Calculated properties

With RPA, on RPBE's structures, we obtain for the (001) surface of NaPd2Si2 in I4/mmm (sites: 2) an E$_{ads}$(H) from the RPA of -0.08 eV, a ΔE$_{ads}$ of CO at the RPA level of 0.08 eV and an adsorption energy difference (H minus CO) in the random phase approximation of -0.16 eV.

Calculations on Tl$_{3}$YF$_{6}$ in P2$_{1}$/c with r2SCAN meta-GGA yield a V/N of 20 Å³/atom.

With r2SCAN meta-GGA, we obtain for Mg4As2Te in P63/mmc a shear modulus of elasticity of 26 GPa and a modulus of elasticity of 67 GPa.

With r²SCAN+rVV10, we obtain for ordered Ba$_{0.75}$Sr$_{0.25}$Te$_{0.5}$Se$_{0.5}$ in Pm a calculated E$_{g}$ of 2.0 eV.

With r2SCAN meta-GGA, we obtain for the (1 0 0) face of SnSiO$_{3}$ in P2$_{1}$/c a surface energy per unit area of 0.4 J/m2.

Calculations on Mg$_{2}$TlSn$_{2}$As$_{5}$ in P1 with r2SCAN meta-GGA yield a net magnetic moment μ of 0.0 μ_B/atom.

With r2SCAN meta-GGA, we obtain for the (001) surface of ZnNi4O6 in Cmcm a DFT-r2SCAN H$_{2}$O adsorption energy of -1.36 eV, a DFT-r2SCAN NH$_{3}$ adsorption energy of -1.43 eV and a r2SCAN adsorption energy difference (H$_{2}$O minus NH$_{3}$) of 0.070 eV.

Calculations on GdSnI$_{8}$O$_{23}$F in P1 with HSE06 hybrid DFT yield a calculated E$_{g}$ of 3.9 eV.

Calculations on a neutral missing aluminum atom in Al$_{2}$Hf$_{5}$N$_{3}$ in R$\bar{3}$m (Al-rich chemical potentials) with r2SCAN meta-GGA yield a defect formation enthalpy ΔH$_{f}$ of 3.6 eV.

Calculations on NbSbO4 in Pna21 with r2SCAN meta-GGA yield a bulk modulus of 73 GPa.

Calculations on C14 CeOs2 in P63/mmc with r2SCAN meta-GGA yield an enthalpy of formation of -0.2 eV/atom.

Calculations on Sc$_{2}$Te$_{3}$ in P$\bar{3}$1c with r2SCAN meta-GGA yield a V/N of 31 Å³/atom. In the lab, Sc2Te3 (Fddd) shows a volume of 29.41 Å³/atom (298 K, diffraction).

With r2SCAN meta-GGA, we obtain for Ga$_{2}$GeO$_{5}$ in Pnma an enthalpy of formation of -2.0 eV/atom.

Calculations on In$_{2}$Te$_{2}$Se in Cc with r²SCAN+rVV10 yield a V/N of 34 Å³/atom.

Calculations on HfWC$_{2}$ in R3m with r2SCAN meta-GGA yield a V/N of 11 Å³/atom.

With r2SCAN meta-GGA, we obtain for the (11$\bar{2}$3) face of Li$_{12}$Al$_{13}$O$_{26}$ in R$\bar{3}$ a vacuum work function of 6.5 eV.

Calculations on the (1 0 1) face of Yb$_{3}$SiO in Pnma with r²SCAN+rVV10 yield a surface energy per unit area of 1.1 J/m2.

Calculations on the (1 0 2) face of ZnIn$_{2}$SnP$_{4}$ in I$\bar{4}$2m with r2SCAN meta-GGA yield a VBM depth below vacuum of 5.4 eV.

With HSE06 hybrid DFT, we obtain for K$_{3}$Gd$_{3}$O$_{5}$NH in C2/m a calculated E$_{g}$ of 4.1 eV.

With r²SCAN+rVV10, we obtain for CaLaAsTe in R3m a shear modulus of elasticity of 33 GPa and a modulus of elasticity of 82 GPa.

Calculations on hexagonal ReB$_{2}$ in P6$_{3}$/mmc with r2SCAN meta-GGA yield a V/N of 9 Å³/atom. When it is measured, the volume is 9.08 Å³/atom (diffraction).

Calculations on NiSc$_{3}$O$_{6}$ in P$\bar{1}$ with r2SCAN meta-GGA (remark: the magnetic order is undecided) yield a net magnetic moment μ of 0.1 μ_B/atom.

With r2SCAN meta-GGA, we obtain for Lu15Ga5Sn4 in Cmcm a bulk modulus of 71 GPa.

Calculations on ordered Mg$_{0.25}$Hg$_{0.5}$Cd$_{0.25}$Ge$_{0.5}$Si$_{0.5}$P$_{2}$ in P1 with r2SCAN meta-GGA yield a total (electronic + ionic) dielectric constant ε$_{0}$ for screening of a point charge of 13.6.

Calculations on Cr7ThTiSn8As7O48 in C2 with r²SCAN+U yield an enthalpy of formation of -2.0 eV/atom.

With r2SCAN meta-GGA, we obtain for Ta8C7 in P-3m1 an enthalpy of formation of -0.7 eV/atom.

With r2SCAN meta-GGA, we obtain for the (1 1 0) face of AgZn$_{2}$AlTe$_{4}$ in Pmn2$_{1}$ a surface energy per unit area of 0.2 J/m2.

With G0W0 from r²SCAN, we obtain for BeSi3As2 in Cmc21 (start: r²SCAN) a minimum over k of E$_{c}$(k) − E$_{v}$(k) in r2SCAN-based G0W0 of 1.58 eV and a lowest direct bandgap relative to the fundamental bandgap (one-shot GW from r2SCAN) of 0.03 eV.

With r²SCAN+rVV10, we obtain for CsRh$_{6}$Te$_{2}$ in P4/mmm a calculated E$_{g}$ of 0.0 eV.

With r²SCAN+rVV10, we obtain for NdAsSe in Pnma a weighted surface energy of the Wulff shape of 0.79 J/m2, a relative area of the most exposed facet family in the Wulff construction of 50 %, an ECS flatness of 1.53, an elongation of the equilibrium morphology of 1.01, a sphericity of the Wulff shape of 0.87 and a ΔE$_{f}$ (5 nm particle) of -1.557 eV/atom.

Calculations on ordered InTe$_{0.5}$Se$_{0.5}$ in P$\bar{6}$m2 with r²SCAN+rVV10 yield a net magnetic moment μ of 0.0 μ_B/atom.

Calculations on Al8V7O24(PO4) in P1 with HSE06 hybrid DFT (remark: the magnetic order is undecided) yield a net magnetic moment μ of 0.2 μ_B/atom.